compound	space group	case	functional	volume [Å³ per atom]	experiment
10H-zinc sulfide	-	under uniaxial strain of -3% in the [1-100] direction	PET-MAD-S 1.6 (machine-learned potential)	19.3	unstrained ZnS (10-layer polytype, P63mc): volume 19.76 Å³/atom (diffraction)
tetragonal Co-Pt-Pd compound Co2PtPd	P4/mmm	-	DFT-PBE	13.4	-